Simulation summary

Crystal, Symmetry, Method, Result, measured
gamma-FeO2H, Cmc2_1, r2SCAN+U, B0 93 GPa, FeO2H (Pnma): bulk modulus = 111 GPa (compression to 24.5 GPa at room temperature)
W3Ba2K2O12, P1, LDA, ΔHf -2.7 eV per atom, -
NiMnAs, P6_3mc, r2SCAN, magnetic moment 1.4 μB/atom, -
Ca2P2Se6, R-3, r2SCAN+rVV10, theoretical density 3.82 g/cm^3; energy relative to competing phases 48 meV/atom; crystal binding energy relative to isolated atoms 3.79 eV per atom, -
MnCu2O4, Pmmn, r2SCAN, ΔHf -1.2 eV per atom, -
rhombohedral Bi2Se3, R-3m, r2SCAN+D4, calculated band-gap energy 0.7 eV, "band gap = 0.27 eV (tetradymite, 298 K)"
CsPbBr2Cl, P4/mmm, r2SCAN+rVV10, calculated band-gap energy 1.9 eV, "CsPbBr2Cl (alloy, Pnma): band gap = 2.59 eV"
CaLuPd6Ge, R3m, PBEsol, theoretical density 9.87 g/cm^3; electronic density of states at the Fermi level N(EF) 0.25 per eV per atom, -